Calculated properties

According to r2SCAN+rVV10, orthorhombic LaTeO [Cmce, no. 64] (remark: doubtful: it includes the strain energy of another functional's geometry) has an energy of formation of -2.67 eV/atom.
According to PBEsol, P substituting for N (site 1 of 5) in Ti3Cr3CN5 [P3m1] (1 in 20) (remark: not the ground state) has a density of states within about 0.4 eV of the Fermi level of 0.625 states/eV per atom and a largest spin moment on one atom of 2.110 μB.
According to PBEsol, a V$_{\mathrm{P}}^{0}$ center in hexagonal W$_{2}$Fe$_{3}$P [P6$_{3}$/mmc, no. 194] (36-atom supercell) has a density of states within about 0.4 eV of the Fermi level of 1.212 states/eV per atom, a spin polarisation near the Fermi level of -19.29 %, a net spin moment of the cell of 15.29 μB and a largest spin moment on one atom of 1.272 μB.
According to PBEsol, Pd substituting for Rh in MgScRhZn [F-43m] (1 in 8) has a density of states within about 0.4 eV of the Fermi level of 0.600 states/eV per atom.
According to PBEsol, the (010) facet of orthorhombic ZnSn$_{4}$ [Ccce, no. 68] (thickness t = 11.8 Å) has a surface energy of 0.47 J/m2.
According to HSE06+D3(BJ), monoclinic Hf$_{4}$Se$_{5}$S$_{3}$ [Pm, no. 6] has an energy of formation of -1.65 eV/atom.
At the PBEsol level, the (110) surface of Y4TaN5 [I4] (21.1 Å film) shows a work function of 2.22 eV.
According to TM, BiSb3Te6 [C2] has a density of states within about 0.4 eV of the Fermi level of 0.585 states/eV per atom.
According to r2SCAN+SOC, tetragonal Li$_{2}$BaSiTe$_{4}$ [I-42m, no. 121] (remark: doubtful: it includes the strain energy of another functional's geometry) has an energy of formation of -1.05 eV/atom.
According to PBEsol, the (110) facet of orthorhombic La$_{3}$Pd [Cmcm, no. 63] (thickness t = 11.0 Å) has a calculated band gap of 0.00 eV.
At the rev-vdW-DF2 level, Ga2Se5 [C2/m] shows an energy of formation of -0.38 eV/atom.
According to PBEsol, cubic CrNi$_{3}$Te$_{4}$ [P-43m, no. 215] has a lattice constant a of 5.586 Å.
According to r2SCAN-L, a sheet of RhNi3Se8 [P-3m1] (1 layer) has a density of states within about 0.2 eV of the Fermi level of 0.410 states/eV per atom.
At the LDA level, a V$_{\mathrm{Mo}}^{0}$ center (site 5 of 5) in monoclinic Mo$_{5}$S$_{3}$Se$_{7}$ [Cm, no. 8] (45-atom supercell) (remark: doubtful) shows a net spin moment of the cell of 0.000 μB.
According to PBEsol, the (101) surface of Sr2PdIn2Sn4 [I4/mmm] (17.0 Å film) has a work function of 3.83 eV.
At the PBEsol level, rhombohedral AgPd$_{4}$Sn [R3, no. 146] shows an energy of formation of -0.30 eV/atom.
At the PBEsol level, the (100) facet of D022 VPt$_{3}$ [I4/mmm, no. 139] (thickness t = 3.8 Å) shows a mean distance to the nearest neighbour of 2.516 Å, a distance between the film's outermost nuclei of 2.289 Å and a shortest distance between two atoms of 2.478 Å.
At the r²SCAN level, Ti6Ga2As [P-62m] shows a volume of 16.3 Å³/atom.
According to PBEsol, tetragonal NiCu$_{2}$Al [I-4m2, no. 119] has an elastic constant C13 of 156.3 GPa, an elastic constant C33 of 201.4 GPa, an elastic constant C44 of 106.7 GPa, a Poisson's ratio (Hill average) of 0.340, a longitudinal speed of sound in a polycrystal of 5.734 km/s and a transverse speed of sound in a polycrystal of 2.825 km/s.
According to HSE03, monoclinic CaLaCuTe$_{3}$ [P2$_{1}$/m, no. 11] has a calculated band gap of 0.99 eV.
At the r²SCAN level, a La$_{\mathrm{Y}}$ center in cubic Ba$_{2}$YPdO$_{6}$ [Fm-3m, no. 225] (1 in every 4 substituted) shows a substitution energy of 1.11 eV.
According to MACE-MPA-0 (machine-learned potential), the (101) facet of tetragonal Sm$_{2}$Ti$_{2}$O$_{5}$S$_{2}$ [I4/mmm, no. 139] (thickness t = 3.7 Å) has a surface energy of 0.72 J/m2.
At the N12 level, the (010) surface of La3RuTe [C2/m] (8.6 Å film) (remark: doubtful: it includes the strain energy of another functional's geometry) shows a surface energy of 0.80 J/m2.
According to r²SCAN, the (100) facet of tetragonal CaIrNiP$_{2}$ [I-4m2, no. 119] (thickness t = 9.9 Å) has a mean distance to the nearest neighbour of 2.406 Å, a distance between the film's outermost nuclei of 8.259 Å and a shortest distance between two atoms of 2.239 Å.
According to WC, the (110) facet of cubic WMn$_{2}$Si [Fm-3m, no. 225] (thickness t = 8.1 Å) has a net moment of 0.34 μB/atom.
According to r²SCAN, the (100) facet of tetragonal Sn$_{5}$SSe$_{4}$ [I4/mmm, no. 139] (thickness t = 8.4 Å) has an ionization energy of 4.76 eV.
According to r²SCAN, orthorhombic ScFe$_{2}$GeC [Cmcm, no. 63] has a density of 6.286 g/cm³, a mean distance to the nearest neighbour of 2.013 Å, a lattice constant a of 3.415 Å, a lattice constant b of 10.69 Å, a lattice constant c of 6.987 Å and a mean distance from Ge to its 6 nearest neighbours of 2.360 Å.
According to PBEsol, the (10-10) facet of hexagonal Nb$_{2}$CuAl$_{3}$ [P6$_{3}$/mmc, no. 194] (thickness t = 8.8 Å) has a work function of 4.26 eV.
According to r2SCAN+rVV10, the (001) facet of monoclinic LaIrO$_{4}$ [P2$_{1}$/c, no. 14] (thickness t = 11.1 Å) has a surface energy of 1.17 J/m2.
According to rVV10, hexagonal Ti$_{5}$Pt$_{3}$ [P6$_{3}$/mcm, no. 193] has a density of states within about 0.4 eV of the Fermi level of 1.228 states/eV per atom.
According to HSE06, the (110) facet of orthorhombic BaZnOS [Pca2$_{1}$, no. 29] (thickness t = 10.2 Å) has a calculated band gap of 3.14 eV. Experiment gives bulk BaZnOS (Cmcm) a band gap of 3.9 eV (powder, diffuse reflectance).
According to r²SCAN, GaBiO4 [Cmmm] has a calculated band gap of 0.00 eV.